Task: estimate the DFT (PBEsol) result for tetragonal potassium niobium oxide KNbO3 (space group P4mm).
Answer: volume per atom 13 Å³/atom
Experiment gives it a volume of 12.98 Å³/atom (diffraction).